First-principles data

When BaLaAgS3 [Cmcm] (uniaxial strain ∥ [001]: -3%) is calculated with r²SCAN+SOC, the calculated band gap Eg is 2.2 eV.

We ran PET-OMAD-S (machine-learned potential) on Au3Pd2 [I4/mmm] and found that its formation energy from the elements is -0.1 eV per atom.

When GaAl2N3 [P-3m1] (at a pressure of 2 GPa) is calculated with GGA-PBEsol, the volume is 9 A^3/atom.

We ran PET-MAD-S 1.6 (machine-learned potential) on HfZrTi2Ge2Si6 [C2] and found that its volume is 16 A^3/atom.

When LaPdGaAl2 [Imm2] is calculated with MACE-MPA-0 (machine-learned potential), the isotropic shear modulus μ (Hill approximation) is 37.19 GPa, the Young's modulus E in the Hill approximation is 96.42 GPa, the VRH Poisson's ratio is 0.296, the longitudinal sound speed in the polycrystalline material is 4.631 km s⁻¹, the speed of sound (shear waves, polycrystal) is 2.491 km s⁻¹ and the ΘD (elastic) is 302.8 K.

When MgGa2 [C2/c] is calculated with HSE, the calculated band gap Eg is 0.0 eV.

We ran MS1 on K3F2Cl [P-3m1] and found that its me* is 0.55 m_e.

We ran SG4 on KCuS [P-6m2] and found that its lowest optical phonon frequency at Γ (imaginary shown as negative) is 115.2 cm⁻¹.

When Y2ScInN4 [Pmm2] (-3.6% uniaxial strain along [001]) is calculated with PBE0-1/3, the calculated lowest direct bandgap is 3.112 eV.

We ran SOGGA11 on Nb2O5 [C2/m] (uniaxial strain ∥ [100]: +0.8%) (remark: doubtful: it relaxed to a cell whose proportions differ from the given one's by over 8%) and found that its static dielectric constant κ is 53. When unstrained Nb2O5 (amorphous) is measured, the static permittivity is 41.4 (ac value).

We ran GGA-PBEsol on HfRhPtPd [Pmmm] (remark: without LO-TO splitting) and found that its highest optical phonon frequency at Γ is 209 cm⁻¹.

When LuAlO3 [R-3c] is calculated with SevenNet-0 (machine-learned potential), the volume is 10 A^3/atom.

When Li2HfCl6 [R-3] is calculated with HSE06+D3, the lowest optical phonon frequency at Γ (imaginary shown as negative) is 86.44 cm⁻¹.

When PdPtH6 [R-3] ((10-10) plane strained biaxially by -0.8%) is calculated with SevenNet-l3i5 (machine-learned potential) (remark: without LO-TO splitting), the highest optical phonon frequency at Γ is 1567 cm⁻¹.

When Zn2SnSiO6 [R3] is calculated with RPA@r²SCAN, the formation energy from the elements is -2.1 eV per atom.

When ScIn2AlN4 [Cmmm] is calculated with GGA-PBEsol, the calculated band gap Eg is 1.1 eV.

When In3N2P [I-4m2] is calculated with r²SCAN, the lowest optical phonon frequency at Γ (imaginary shown as negative) is 74.57 cm⁻¹.

When Ga4SiGeTe2 [I-4] is calculated with r²SCAN, the me* is 0.16 m_e.

When CsLiMgTe2 [C2/m] is calculated with r²SCAN (remark: without LO-TO splitting), the highest optical phonon frequency at Γ is 328 cm⁻¹.

When Mg3ZnGe2O8 [R-3m] is calculated with r²SCAN, the density ρ is 4.834 g/cc, the mean nearest-neighbour distance is 1.864 Å, the a-axis length is 5.865 Å, the lattice constant c is 14.24 Å, the average distance from Mg to its 6 nearest neighbors is 2.068 Å and the average distance from Zn to its 6 nearest neighbors is 2.088 Å.

We ran HSE on Si7C [Amm2] (+3.38% shear strain between [100] and [001]) and found that its lowest optical phonon frequency at Γ (imaginary shown as negative) is 97.68 cm⁻¹.

When Ti2Ta4CN5 [P3m1] is calculated with GGA-PBEsol, the calculated band gap Eg is 0.0 eV.

We ran r²SCAN on CsLi2VO4 [I-42m] and found that its volume is 15 A^3/atom.

We ran r²SCAN on Be2Cd2SeS3 [Pm] and found that its density ρ is 4.344 g/cc, its mean nearest-neighbour distance is 2.220 Å, its a-axis length is 5.436 Å, its cell length b is 3.783 Å, its lattice constant c is 7.770 Å and its angle β between the conventional lattice vectors a and c is 90.49 °.

When HfV2N [P4/nmm] (at the lattice parameters of TiV2N) is calculated with GGA-PBEsol, the density of states within about 0.2 eV of the Fermi energy is 0.904 states/eV per atom.

We ran LAK on YN [P6_3/mmc] and found that its calculated lowest direct bandgap is 1.585 eV. In experiments on YN (Fm-3m), the smallest direct gap is 1.45 eV (powder, optical absorption edge).

When ScPtPd2 [P4/mmm] (at a pressure of 10 GPa) is calculated with mBEEF, the density of states within about 0.2 eV of the Fermi energy is 0.689 states/eV per atom and the mean magnitude of the group velocity on the Fermi surface is 3.889 10⁵ m/s.

When 2H-NbSe2 [P6_3/mmc] is calculated with r²SCAN+D3(BJ), the density of states within about 0.2 eV of the Fermi energy is 0.927 states/eV per atom.

When Cs2Te5 [C2/m] is calculated with r²SCAN, the density ρ is 4.904 g/cc, the mean nearest-neighbour distance is 3.139 Å, the a-axis length is 12.30 Å, the cell length b is 9.583 Å, the lattice constant c is 5.852 Å and the angle β between the conventional lattice vectors a and c is 117.5 °.

When Ta4W2Ti3 [P-3m1] is calculated with HSE (remark: doubtful: it includes the strain energy of another functional's geometry), the formation energy from the elements is 0.0 eV per atom.

We ran GGA-PBEsol on Cd3Hg2Zn3S8 [P3m1] and found that its bulk modulus B is 65 GPa.

We ran rev-vdW-DF2 on Ga3BN2P2 [P-4m2] and found that its volume is 14 A^3/atom.